DFT results

- C15b HfNi5: r2SCAN cell volume per atom 12.0 Å³/atom
- chalcopyrite AgGaS2 [I-42d]: HSE06+D3 cell volume per atom 20.9 Å³/atom; vs observed: volume = 21.30 Å³/atom (diffraction)
- PuNi3-type Fe3Th: r2SCAN cell volume per atom 16.4 Å³/atom; vs observed: volume = 16.27 Å³/atom (diffraction)
- Sb2SnTe3 [P3m1]: r²SCAN+rVV10 cell volume per atom 32.1 Å³/atom
- Ag2BeSnTe4 [I-42m]: r²SCAN+rVV10 cell volume per atom 29.9 Å³/atom
- HfO6V2 [Pbcn]: r²SCAN+U cell volume per atom 10.2 Å³/atom
- CaNi2Zn3 [P6/mmm]: r2SCAN cell volume per atom 15.4 Å³/atom
- BaO7Si2V [I4/m]: r²SCAN+U cell volume per atom 13.0 Å³/atom
- AsCdNa [P4/nmm]: r²SCAN+rVV10 cell volume per atom 23.2 Å³/atom; vs observed: AsCdNa (Pnma): volume = 22.71 Å³/atom (diffraction)
- AgBaP [P63/mmc]: r²SCAN+rVV10 cell volume per atom 25.7 Å³/atom; vs observed: volume = 25.76 Å³/atom (diffraction)
- NbNi2Sn [Fm-3m]: r2SCAN cell volume per atom 14.5 Å³/atom; vs observed: volume = 14.74 Å³/atom (diffraction)
- In4S5Se [Pmmn]: r²SCANh cell volume per atom 24.6 Å³/atom
- CuGe2Pr [Cmcm]: r2SCAN cell volume per atom 19.6 Å³/atom
- N6TaTi5 [C2/m]: r2SCAN cell volume per atom 9.7 Å³/atom
- Al2OY4 [I4/mmm]: r2SCAN cell volume per atom 24.1 Å³/atom
- BaPtF6 (barium hexafluoroplatinate) [R-3]: r2SCAN cell volume per atom 14.2 Å³/atom
- AgCd2InSe4 [I-42m]: r²SCAN+rVV10 cell volume per atom 28.0 Å³/atom
- Ba2S3 [I41md]: r2SCAN cell volume per atom 29.2 Å³/atom
- MnPd5 [Cmmm]: r2SCAN cell volume per atom 14.9 Å³/atom
- columbite-type zinc metavanadate: r²SCAN+U cell volume per atom 10.0 Å³/atom; vs observed: ZnV2O6 (C2): volume = 11.07 Å³/atom (diffraction)
- O7RuY3 [Amm2]: r2SCAN cell volume per atom 12.8 Å³/atom
- C14H7O3N2Cl2F [P-1]: r²SCAN+D4 cell volume per atom 11.4 Å³/atom
- Al4InSb5 [I-4]: r²SCAN+rVV10 cell volume per atom 30.1 Å³/atom
- B2Ca5 [C2/c], non-spin-polarized: r2SCAN cell volume per atom 26.5 Å³/atom
- MgNiO4Sn [Imma]: r2SCAN cell volume per atom 11.4 Å³/atom
- MnAu2 [I4/mmm]: r2SCAN cell volume per atom 16.7 Å³/atom
- Mn6AlGe [C2/m]: r2SCAN cell volume per atom 14.1 Å³/atom
- Bi7In8Sb [F-43m]: r²SCAN+rVV10 cell volume per atom 37.4 Å³/atom
- AlHf4Os5 [P4/mmm]: r2SCAN cell volume per atom 16.4 Å³/atom
- BiHgSb [C2/m]: r²SCAN+rVV10 cell volume per atom 30.3 Å³/atom
- Mg2O4V [I41/amd]: r2SCAN cell volume per atom 10.3 Å³/atom
- LaRu4P12 [Im-3]: r2SCAN cell volume per atom 15.5 Å³/atom